Computed values

crystal & space group & case & lab value & theory & remark & result \\
\hline
Ti2VSi6 & C222 & (001) surface, 12.9 Å film & - & r2SCAN & - & calculated band gap Eg 0.00 eV \\
Cu6NbWTe8 & P-4m2 & neutral Cu-on-Te antisite (next to 3 Cu and 1 W), 32-atom cell & - & HSE12s & - & DOS within ~0.4 eV of EF 0.188 states/eV per atom \\
F6KMnV(11-20) surface & P312 & 8.2 Å film & - & HSE06 & - & ionization potential (IP) 6.70 eV \\
BiLi3O4 & P2/c & neutral O vacancy (VO) (5-fold site), 32-atom cell, from the pure elements & - & MACE-MPA-0 (machine-learned potential) & - & defect formation enthalpy ΔHf 1.96 eV \\
Ba2BrH3 & P-3m1 & substitutional O impurity at the H site (OH) (12-fold site), 16.7% O & - & LDA (VWN) & doubtful: the moment doesn't fit the electron count, so bands are partly filled on this k-mesh & total magnetic moment per cell 0.838 μ_B; largest on-site spin moment 0.461 μ_B \\
Co13Pt3 & P-6m2 & substitutional Ga impurity at the Pt site (GaPt) (site 1 of 2), 1 in 9 & - & PBEsol & - & DOS within ~0.4 eV of EF 1.034 states/eV per atom; spin polarization ratio near the Fermi energy -56.07 %; total magnetic moment per cell 67.1 μ_B; largest on-site spin moment 1.760 μ_B \\
BiLa3O6 & R-3 & substitutional S impurity at the O site (SO) (site 2 of 2), 1 in 24 & - & r2SCAN & doubtful: two programs disagree under PBEsol & ΔE_sub 1.76 eV \\
MgPd4Sn2 & R-3m & - & - & r2SCAN+SOC & - & volume per atom 18.0 Å3/atom \\
CF2Sc2 MXene & P-3m1 & - & - & HSE06 & - & calculated band gap Eg 1.91 eV \\
FePd4 & I4/m & (110) surface, 8.6 Å film & - & PBEsol & - & work function 4.77 eV \\
AgNi2Sn & - & (100) surface slab, about 9 Å thick ({0001} on the underlying hexagonal axes) & - & r2SCAN & - & DOS within ~0.2 eV of EF 0.688 states/eV per atom \\
skippenite (Bi2Se2Te) & - & substitutional Li impurity at the Bi site (LiBi), 1 in 14 & undoped Bi2Se2Te (alloy, R-3m): band gap 0.25 eV (ARPES at 10-80 K) & r2SCAN+D3(BJ) & - & calculated largest gap near EF 1.202 eV; calculated occupied-unoccupied gap 0.000 eV \\